crystal; symmetry; case; functional; remark; result; observed
(010) CdHg4ZnS6 surface; Cm, No. 8; 18.4 Å thick layer; hybrid DFT (HSE06); -; E_vac − E_CBM 4.90 eV; -
tungsten mononitride (WN); P6_3mc, No. 186; vanadium replacing tungsten (site 2 of 2), 1 in every 16 substituted; DFT (PBEsol); -; substitutional energy -1.90 eV; -
(001) Sr2CrN3 surface; P-1, No. 2; 12.1 Å thick layer; TASK; -; E_vac − E_CBM 1.34 eV; -
Ti5Ta5W2; C2/m; -; DFT (r2SCAN); -; "unit-cell edge length a 13.77 Å; cell parameter along the b axis 4.579 Å; unit-cell edge length c 7.952 Å"; -
LaHfRh2; P4/mmm; neutral Rh vacancy, 32-atom cell; DFT (PBEsol); -; density of states within about 0.4 eV of the Fermi energy 0.812 states/eV per atom; -
Cr2WMoN4; P3m1, No. 156; tin replacing chromium (site 2 of 4), 25% Sn-doped; PBEsol+DMFT; -; "highest long-lived on-site d-electron moment in the paramagnetic (PM) phase 2.325 Bohr magnetons; max. instantaneous d moment 2.728 Bohr magnetons"; -
LaNiAl4Ge2; R-3m; -; DFT (r2SCAN); -; calculated band gap 0.00 eV; -
ZrTi3Ta4Ge4; Amm2, No. 38; -; SOGGA11; -; calculated band gap 0.00 eV; -
Ag2Fe2Rh8AlGa3; I4/mmm, No. 139; -; hybrid DFT (HSE06); -; calculated band gap 0.00 eV; -
Li2MnTeO6; C2, No. 5; neutral interstitial lithium, 30-atom cell, chemical potentials of the pure elements; DFT (PBEsol); -; formation enthalpy -2.68 eV; -
CaMg14Hf; P4/mmm, No. 123; neutral missing magnesium atom (site 5 of 5), periodic cell with 32 atoms; DFT (r2SCAN); -; density of states within about 0.4 eV of the Fermi energy 0.538 states/eV per atom; -
BiTe2Br4; P-1, No. 2; antimony replacing tellurium (site 2 of 2), 1 in every 8 substituted; PBEsol+D3(BJ); doubtful: it includes the strain energy of another functional's geometry; substitutional energy 0.46 eV; -
Al3B2As5; I-4m2; (100) surface, 7.4 Å film; DFT (r2SCAN); -; E_surf 0.83 J/m^2; -
TiCu3Zn4; P4/mmm, No. 123; lithium replacing copper (site 3 of 3), 1 in every 12 substituted; DFT (PBEsol); -; "unit-cell edge length a 3.961 Å; unit-cell edge length c 6.646 Å; mean dopant–neighbour distance over the 12 closest atoms 2.643 Å; relative change in volume per atom 0.092 %"; -
Ca2Au3Zn4Al; C222, No. 21; cadmium replacing zinc (site 1 of 3), 1 in every 12 substituted; optPBE-vdW; -; density of states within about 0.4 eV of the Fermi energy 0.440 states/eV per atom; -
LaY3O6; R3, No. 146; lutetium replacing lanthanum, 1 in every 4 substituted; hybrid DFT (HSE06); doubtful: it includes the strain energy of another functional's geometry; substitutional energy -0.21 eV; -
ZrGe3; -; thin film exposing the (001) face, thickness ≈ 10 Å, Y substituted for the outermost Zr; HISS; doubtful: this k-mesh is coarse for a metal; work function φ 4.06 eV; -
BiIn2GaS6; P21/m; (010) surface, 3.8 Å film; HISS+SOC; -; calculated band gap 3.32 eV; -
Na4AgI5; R-3m, No. 166; -; hybrid DFT (HSE06); -; formation energy from the elements -1.25 eV atom⁻¹; -
(11-20) RuNi2Cu2 surface; R-3m, No. 166; 6.4 Å thick layer; WC; doubtful: it includes the strain energy of another functional's geometry; E_surf 2.67 J/m^2; -
wurtz-stannite MgCu2SiS4; -; rhenium replacing copper, 1 in every 8 substituted; DFT-LDA; doubtful; calculated largest gap near EF 0.215 eV; undoped MgCu2SiS4 (Pmn21): band gap 3.2 eV (powder, UV/Vis/NIR diffuse reflectance)
CrIrNi; P2_1/m, No. 11; -; DFT (PBEsol); -; "density of states within about 0.2 eV of the Fermi energy 0.802 states/eV per atom; Voigt–Reuss–Hill shear modulus 136.9 GPa; E_VRH 357.1 GPa; Poisson's ratio from the Hill-averaged bulk and shear moduli 0.304; speed of sound (longitudinal, polycrystalline) 5.869 km/s; aggregate shear-wave velocity VS 3.113 km/s"; -
(11-20) MnFe2Ni surface; R-3m, No. 166; 7.3 Å thick layer; DFT (PBEsol); doubtful; net magnetic moment μ 1.29 μB per atom; -
ScNi6P4; P-6m2, No. 187; neutral missing nickel atom (4-fold site), periodic cell with 33 atoms; DFT (r2SCAN); -; "mean outward displacement of first-shell atoms from the defect site -0.041 Å; largest host-atom relaxation distance 0.106 Å"; -
(100) Y2Cu2Ga surface; Immm, No. 71; 6.2 Å thick layer; hybrid DFT (HSE06); -; calculated band gap 0.00 eV; -
(10-10) PdRhSe3 surface; R-3, No. 148; 5.5 Å thick layer; DFT (PBEsol); -; density of states within about 0.2 eV of the Fermi energy 0.612 states/eV per atom; -
In6GaAlP8; R3m; neutral In vacancy (site 2 of 6), 48-atom cell; hybrid DFT (HSE06); doubtful: the run may have ended in a false, metastable or unconverged electronic or spin state; "calculated largest gap near EF 0.637 eV; calculated energy gap between occupied and unoccupied states 0.000 eV"; -
Ba2OsH6; Fm-3m, No. 225; neutral missing osmium atom, 36-atom cell, chemical potentials of the pure elements; DFT (PBEsol); -; formation enthalpy 5.56 eV; -
Sr5AgZn4; P4/mmm, No. 123; -; hybrid DFT (HSE06); -; density of states within about 0.2 eV of the Fermi energy 0.597 states/eV per atom; -
FeBi2HfO6; P2_1/c, No. 14; -; r2SCAN+rVV10; -; CBM effective mass 0.91 m0; -
(311) L12-ordered Fe3Pt surface; -; 5.5 Å thick layer; r2SCAN+rVV10; doubtful: it includes the strain energy of another functional's geometry; E_surf 2.58 J/m^2; -
(10-10) ScZn2 surface; P6_3/mmc, No. 194; 4.5 Å thick layer; vdW-DF-C09; -; calculated band gap 0.00 eV; -